Computed values

MACE-MPA-0 (machine-learned potential) predicts that Cd5Hg2Te7 (R3m) (remark: without LO-TO splitting) has a highest zone-center phonon frequency of 149 cm⁻¹.

SCAN gives a 2D sheet of ordered Sb2S1.5Se1.5 (in-plane εxx = εyy = +1%) (remark: doubtful) an ionization potential of 5.72 eV.

GGA-PBEsol predicts that Ga2Al5As7 (R3m) has a formation energy of -0.40 eV per atom.

HSE06+D3(BJ) predicts that SO3 (P21/c) ((001) biaxial strain, ε = +3%) has a calculated band gap of 7.38 eV.

Measurements on NiFe (P4/mmm) find a volume of 11.49 Å³/atom (diffraction). LDA predicts that tetrataenite (NiFe) has a volume of 10.3 Å³ per atom.

BLYP predicts that LaIrCoO6 (P312) has a density of states within about 0.2 eV of the Fermi level of 0.450 states/eV per atom, a spin polarisation near the Fermi level of 11.65 % and a largest spin moment on one atom of 1.083 μB.

LDA predicts that Mg2SnS4 (Cmc21) has a volume of 19.6 Å³ per atom.

GGA-PBEsol predicts that LuCo3CuC (P6/mmm) has a formation energy of -0.27 eV per atom.

HSE06+D3 predicts that C4H7BrClNS2 (Cc) has a lattice constant a of 15.04 Å, a lattice constant b of 5.603 Å, a lattice constant c of 12.19 Å, a density of 1.943 g/cm³, a mean distance to the nearest neighbour of 1.366 Å and a β of the conventional cell of 124.2 °.

PET-OMat-S (machine-learned potential) predicts that Pt2Zn (P63/mmc) has a lowest optical phonon at the zone centre (negative if imaginary) of -26.31 cm⁻¹.

r²SCAN gives Sr2Ti2As2OF2 (I4/mmm) (in the unit cell of Sr2Ti2Sb2OF2) a density of states within about 0.2 eV of the Fermi level of 0.404 states/eV per atom.

r²SCAN predicts that FeSbO4 (I41md) (remark: doubtful) has a hole mass (harmonic mean over directions) of 1.215 m_e.

GGA-PBEsol gives In2Au4SbBi (Fmmm) a volume of 23.1 Å³ per atom.

PET-OMAD-S (machine-learned potential) predicts that SnPdTe3Se (P3m1) has a formation energy of -0.23 eV per atom.

r2SCAN+D3(BJ) gives PtNb2Te6 (C2/m) a formation energy of -0.48 eV per atom.

DD-r2SCANH gives C6H9N3S2 (P21) a calculated band gap of 4.01 eV.

r²SCAN gives Ir3Ni2GeSi4 (Amm2) a density of states within about 0.2 eV of the Fermi level of 0.430 states/eV per atom.

r2SCAN+rVV10 predicts that ScSb3Se6 (R-3m) (under biaxial strain of +1% in the (0001) plane, other dimensions fixed) has an energy relative to the unstrained cell of 1.825 meV/atom and a mean in-plane stress, positive in tension of 1.150 GPa.

r²SCAN predicts that Ag2ZnSiO4 (Pc) ((001) biaxial strain, ε = -1.6%) has an energy relative to the unstrained cell of 2.397 meV/atom and a mean in-plane stress, positive in tension of -1.681 GPa.

LDA predicts that PS2 (C2/m) (in the unit cell of AsS2) has a calculated smallest direct gap of 1.264 eV.

HSE06 gives Mo3Si5C8 (P3m1) a calculated band gap of 0.00 eV.

HSE06 gives ScIrCoGe (F-43m) (remark: doubtful: it includes the strain energy of another functional's geometry) a formation energy of -0.79 eV per atom.

HSEsol gives PtSTe (F-43m) a calculated smallest direct gap of 1.362 eV.

PET-OMat-S (machine-learned potential) gives CuBeSe2 (I-42d) (-0.5% uniaxial strain along [110]) a volume of 18.9 Å³ per atom.

GGA-PBEsol predicts that Na2SiN2 (C2/m) has a lowest optical phonon at the zone centre (negative if imaginary) of 108.2 cm⁻¹.

GGA-PBEsol gives Hf5Ga3 (P4/mmm) a calculated band gap of 0.00 eV.

HSE06 predicts that Ca3PbSe4 (I4/mmm) has a formation energy of -1.80 eV per atom.

MS-B86bl gives Sb4SiSe8 (F-43m) a volume of 30.0 Å³ per atom.

As measured, C16H11BrO (P21/c) at ambient pressure has a volume of 10.64 Å³/atom (153 K, diffraction). HSE06+D3 predicts that C16H11BrO (P21/c) (under 3 GPa) has a volume of 9.0 Å³ per atom.

r²SCAN gives Zr5Ni3 (P4/mmm) a calculated band gap of 0.00 eV.

GGA-PBEsol predicts that Ti3RhCo4Ir4 (P2/m) has a density of states within about 0.4 eV of the Fermi level of 1.031 states/eV per atom, a spin polarisation near the Fermi level of -1.91 % and a largest spin moment on one atom of 0.167 μB.

MACE-MPA-0+D3(BJ) (machine-learned potential) predicts that ordered Sn0.5Ge0.5S0.5Se1.5 (P21/m) (under biaxial strain of +4.5% in the (100) plane, other dimensions fixed) has an energy relative to the unstrained cell of 35.94 meV/atom and a mean in-plane stress, positive in tension of 4.925 GPa.